Simulation summary

Formula & Symmetry & System & measured & Theory & Remark & Result \\
\hline
HfSSe & - & atomically thin sheet, biaxial in-plane strain ε = +1% & - & WC & - & energy relative to the unstrained cell 2.340 meV/atom; mean in-plane stress, positive in tension 0.938 N/m \\
Cu₄ScGa₃O₈ & P3̄m1 & - & - & DFT-r2SCAN & doubtful: it includes the strain energy of another functional's geometry & energy of formation -1.7 eV per atom \\
α-Sn & Fd3̄m & - & - & r2SCAN+D3(BJ) & - & density of states within about 0.2 eV of the Fermi level 0.028 states/eV per atom \\
Ba₂TiRuO₆ & P4/mmm & (001)-plane biaxial strain: -1.5% & - & WC & doubtful & net moment 0.0 μB per atom \\
cubic PbTiO₃ & Pm3̄m & starting symmetry: Pmmm & - & DFT-r2SCAN & - & energy relative to the P4mm structure 21.85 meV/atom \\
SrCuP & P6₃/mmc & - & - & DFT-PBEsol & without LO-TO splitting & top optical phonon 275 cm⁻¹ \\
Ga2AlN3 & P63mc & - & - & DFT-PBEsol & - & energy relative to the P3m1 order with 33% unlike pairs 0.030 meV/atom \\
Ag₂Cu₂Al & R3m & (0001)-plane biaxial strain: -1.6% & - & DFT-PBEsol & - & volume 14 Å³ per atom \\
B1 InN & - & same cell size and shape as HfN & InN (F-43m): highest zone-centre phonon 457 cm⁻¹ (film, Raman scattering) & DFT (LDA) & without LO-TO splitting & top optical phonon 390 cm⁻¹ \\
TiGeSi2O8 & P3m1 & at 10 GPa & - & rSCAN & - & volume 18 Å³ per atom \\
Ir₂PtNiSi₄ & Pm & - & - & DFT-PBE & - & lattice constant a 5.419 Å; lattice constant b 3.494 Å; lattice constant c 6.013 Å; density 10.95 g/cm³; mean distance to the nearest neighbour 2.394 Å; β of the conventional cell 90.17 ° \\
VGa₂ & P6₂22 & - & - & MACE-MPA-0 (machine-learned potential) & without LO-TO splitting & top optical phonon 228 cm⁻¹ \\